{"compound": "cubic Co1 Hf2 In1", "space_group": "Fm-3m", "method": "r²SCAN", "net spin moment [μB per atom]": 0.00}
{"compound": "orthorhombic As1 Au3 Se4", "space_group": "Pmn21", "method": "r²SCAN", "mean atomic volume [Å^3/atom]": 25.2}
{"compound": "tetragonal As4 Cd1 Ga2 Sn1", "space_group": "I-4", "method": "r²SCAN", "net spin moment [μB per atom]": 0.00}
{"compound": "cubic Be1 Te4 Zn3", "space_group": "P-43m", "method": "r²SCAN", "G-modulus [GPa]": 28, "elastic modulus (E) [GPa]": 72}
{"compound": "cubic Li8 N1 Na1 Se3", "space_group": "Pm-3m", "method": "r²SCAN", "formation energy from the elements [eV/atom]": -1.10}
{"compound": "pyrite-type MgO2", "method": "derived from r²SCAN and from AFQMC on cohesion (with the RPA's size correction)", "atomization energy per unit volume calculated with AFQMC [eV/Å³]": 0.455}
{"compound": "rhombohedral Al2 C1 O1", "space_group": "R-3m", "method": "diffusion Monte Carlo on cohesion (with LDA's fixed nodes)", "E_coh (DMC) [eV/atom]": 5.83}
{"compound": "tetragonal Ba5 Bi2 O2 (1 1 0)", "space_group": "P4/mmm", "method": "r²SCAN+rVV10", "specific surface energy [J/m^2]": 0.63}
{"compound": "rocksalt ScSb", "space_group": "Fm-3m", "method": "rev-vdW-DF2", "mean atomic volume [Å^3/atom]": 25.0, "lab value": "volume 25.14 Å³/atom (diffraction)"}
{"compound": "orthorhombic Na2 O7 Si2 Zn2", "space_group": "C2221", "method": "HSE", "theoretical smallest direct gap [eV]": 5.49}
{"compound": "Gd2CdSe4", "space_group": "Fd-3m", "method": "r²SCAN+rVV10", "mean atomic volume [Å^3/atom]": 29.1}
{"compound": "D022-TiGa3 (1 0 1)", "space_group": "I4/mmm", "method": "r²SCAN", "electron work function [eV]": 4.52}